DFT results

Q: What does PBEsol give for Pb1 Se2 Sn1 in R-3m?
A: The atomic volume is 27.4 Å³/atom.

Task: estimate the PBE result for Nb4N5 in I4/m.
Answer: atomic volume 11.3 Å³/atom
As measured, Nb4N5 (I4/m) has a volume of 11.28 Å³/atom (diffraction).

Q: What does PBE+D3(BJ) give for Ga2SeS in R3m?
A: The atomic volume is 23.0 Å³/atom.

Q: What does PET-OMAD-S (machine-learned potential) give for B1 CdO?
A: The atomic volume is 13.0 Å³/atom.
When it is measured, the volume is 12.95 Å³/atom (diffraction).

Q: What does LDA give for CdI2-type MgI2?
A: The atomic volume is 32.1 Å³/atom.
Experimentally, it has a volume of 34.18 Å³/atom (150 K, diffraction).

Q: What does PET-OMat-S (machine-learned potential) give for Al2 Co1 Pt1 Ru2 in P4mm?
A: The atomic volume is 13.5 Å³/atom.

Task: estimate the MACE-MPA-0 (machine-learned potential) result for InGaAl2O6 in R3.
Answer: atomic volume 10.0 Å³/atom

Task: estimate the PET-OMAD-S (machine-learned potential) result for Ge1 Si2 in C2/m.
Answer: atomic volume 20.8 Å³/atom

Task: estimate the MACE-MPA-0 (machine-learned potential) result for Co1 Fe2 V1 in P4/mmm.
Answer: atomic volume 11.9 Å³/atom

Q: What does PET-OMat-S (machine-learned potential) give for cubic Laves phase SrPd2 in Fd-3m?
A: The atomic volume is 20.8 Å³/atom.
In the lab, it shows a volume of 19.77 Å³/atom (diffraction).

Task: estimate the MACE-MPA-0 (machine-learned potential) result for Li4 O1 S3 in P3m1.
Answer: atomic volume 14.5 Å³/atom

Task: estimate the MACE-MPA-0 (machine-learned potential) result for O6 Pb1 Sb2 in P-31m.
Answer: atomic volume 15.3 Å³/atom
In the lab, it shows a volume of 14.54 Å³/atom (diffraction).

Q: What does PET-MAD-S 1.6 (machine-learned potential) give for HfNbO4 in Pc?
A: The atomic volume is 11.2 Å³/atom.

Q: What does PBEsol give for Sn4GeCSi10 in Cm?
A: The atomic volume is 21.8 Å³/atom.

Task: estimate the optB86b-vdW result for C3 Hf4 N1 in Pm-3m.
Answer: atomic volume 12.2 Å³/atom

Task: estimate the MACE-MPA-0 (machine-learned potential) result for RbKAg8Te3Se3 in Pmm2.
Answer: atomic volume 27.1 Å³/atom